First-principles data

Formula & Symmetry & System & Method & Remark & Result & measured \\
\hline
FePt2Ni & P4/mmm, No. 123 & (001) biaxial strain, ε_∥ = +1.5%, ε_⊥ = 0 & PBEsol & - & average DOS within approximately ±0.2 eV of the Fermi level 0.880 states/eV per atom; average electron speed at the Fermi level 3.226 10⁵ m/s; DOS spin polarization near E_F -56.10 %; maximum local spin moment 3.214 Bohr magnetons; elastic strain energy 9.916 meV/atom; direction-averaged in-plane stress σ_ip (positive for tension) 7.643 GPa & - \\
PtNi4Zn & Cmmm & spins ferromagnetic & r2SCAN & - & theoretical energy gap 0.0 eV & - \\
LaNiO3 & Imma, No. 74 & - & PET-OMat-S (machine-learned potential) & - & average volume per atom 12 Å3/atom & LaNiO3 (R-3c): volume = 11.25 Å³/atom (diffraction) \\
Cr7Ge & Pm-3, No. 200 & +1% biaxial strain parallel to (111) & PET-OMat-S (machine-learned potential) & - & average volume per atom 12 Å3/atom & - \\
HfZrO4 & I41/a, No. 88 & +1% biaxial strain parallel to (001) & PBEsol & - & theoretical minimum direct band gap 4.110 eV & - \\
Cr2N & P42/mnm & - & MACE-MPA-0 (machine-learned potential) & - & average volume per atom 10 Å3/atom & Cr2N (P-31m): volume = 9.97 Å³/atom (diffraction) \\
IrCu4Ag & P3m1, No. 156 & uniaxial [11-20] strain of +1% & r2SCAN & - & average volume per atom 13 Å3/atom & - \\
ScGaO3 & P63/mmc, No. 194 & in the ScInO3 lattice & LDA & - & harmonic mean of the directional hole effective masses 0.531 m_0 & - \\
GeSe2 & P41212, No. 92 & strained +1.5% in shear between [100] and [001] & r2SCAN & - & average nearest-neighbor distance ⟨d_NN⟩ 2.354 Å; minimum distance from Se to its nearest neighbors 2.350 Å; d_max from Se to its first coordination shell 2.405 Å & - \\
TaO2 & P21/c & - & r2SCAN & - & unit cell dimension a 5.689 Å; b 4.850 Å; cell parameter along the c axis 5.689 Å; calculated density 10.11 g/cm3; average nearest-neighbor distance ⟨d_NN⟩ 1.970 Å; cell angle beta (conventional cell) 117.0 degrees & TaO2 (tetragonal, P42/mnm): density = 10 g/cm³ (298 K) \\
La4InSbSe2 & P2/m, No. 10 & - & PBEsol & - & elastic-constant Debye temperature T_D 218.2 K & - \\
CdZn7O8 & P3m1, No. 156 & - & r2SCAN+rVV10 & doubtful: it includes the strain energy of another functional's geometry & enthalpy of formation -1.6 eV atom⁻¹ & - \\